DFT results

1. Pb7S2SeTe4 (R3m, no. 160): r2SCANh theoretical band gap 1.1 eV
2. CaFe2SiP (I4mm, no. 107): r2SCAN-L E_form -0.6 eV per atom
3. Hg3SSe2 (Cmc21): r2SCAN cell parameter a 12.94 Å, b 7.462 Å, lattice parameter c 7.049 Å, density 7.729 g/cc, average nearest-neighbour interatomic distance 2.603 Å, average distance from Se to its 4 nearest neighbors 2.678 Å
4. Sc2ZnIn (Fm-3m, no. 225), at the lattice parameters of Sc2ZnAl: r2SCAN average nearest-neighbour interatomic distance 2.908 Å, average distance from the In site to its 8 nearest neighbors 2.908 Å
5. TaS2 (tantalum(IV) sulfide) (R-3m, no. 166): r2SCAN+rVV10 (remark: without LO-TO splitting) ω_max(Γ) 381 cm⁻¹; vs expt.: TaS2 (2H, P63/mmc): highest zone-centre phonon = 400 cm⁻¹ (Raman spectroscopy)
6. ordered Sr1.5Ca0.5Ag3In (Pm, no. 6): r2SCAN density of states within about 0.4 eV of the Fermi energy 0.518 states/eV per atom, maximum zone-centre phonon frequency ω_max of the modelled cell 153.9 cm⁻¹, mixing energy relative to Sr2Ag3In and Ca2Ag3In in the Cm structure 2.777 meV atom⁻¹
7. ZrRhCuSi2 (I-4m2, no. 119): r2SCAN density of states within about 0.2 eV of the Fermi energy 0.468 states/eV per atom, directionally averaged bare plasma frequency 3.873 eV, intraband plasma frequency ωp (E ∥ ab) 3.677 eV, intraband plasma energy for polarisation parallel to the c axis 4.237 eV, ρ0λ averaged over transport directions 15.01 10⁻¹⁶ Ω m², in-plane ρ0 × λ (⊥ c) 16.20 10⁻¹⁶ Ω m²
8. NbRh2Hg (I4/mmm, no. 139), biaxially strained by +2% in the (001) plane, cell otherwise fixed: SevenNet-l3i5 (machine-learned potential) (remark: doubtful: it relaxed to a cell whose proportions differ from the given one's by over 8%) lowest zone-center optical phonon frequency (negative if imaginary) -97.65 cm⁻¹
9. ZnPbSSe (P-6m2, no. 187): LDA (remark: without LO-TO splitting) ω_max(Γ) 238 cm⁻¹
10. NiCu2 (Cmcm, no. 63): PET-OMat-S (machine-learned potential) maximum zone-centre phonon frequency ω_max of the modelled cell 268.8 cm⁻¹
11. RbC2N2I3 (Pmmn): PBEsol theoretical minimum direct energy gap 3.302 eV
12. Ga5P3Sb2 (R3m): r2SCAN cell parameter a 4.051 Å, lattice parameter c 49.69 Å, density 4.833 g/cc, average nearest-neighbour interatomic distance 2.428 Å, distance from phosphorus to the closest atom in its first coordination shell 2.348 Å, longest P–X distance (X = first-shell neighbor) 2.447 Å